DFT results

Q: What does DFT-PBEsol give for FePd7 [Fm-3m] (under biaxial strain of +1.5% in the (110) plane)?
A: The mean atomic volume is 14.5 Å³/atom.

Q: What does DFT-PBEsol give for CaZnGe [P63/mmc]?
A: The formation energy per atom is -0.55 eV per atom.

Task: estimate the revM06 result for Cd2OSe [I-42d] (at p = 2 GPa).
Answer: calculated minimum vertical band gap 2.329 eV

Q: What does LAK give for TiMoGe4 [F222] (remark: doubtful: it includes the strain energy of another functional's geometry)?
A: The formation energy per atom is -0.10 eV per atom.

Task: estimate the MACE-MPA-0 (machine-learned potential) result for MnCoNi14 [Amm2].
Answer: K_0 198 GPa

Q: What does r2SCAN+D3(BJ) give for Ne [P63/mmc] (at 8 GPa)?
A: The mean atomic volume is 11.3 Å³/atom.

Task: estimate the DFT-HSE06 result for FeB [P-6m2] (ε_[1-100] = +1.5%, uniaxial).
Answer: mean atomic volume 7.9 Å³/atom
As measured, unstrained FeB (Pnma) has a volume of 8.23 Å³/atom (300 K, diffraction).

Q: What does PET-OMat-S (machine-learned potential) give for La3Cu [Imm2]?
A: The mean atomic volume is 30.6 Å³/atom.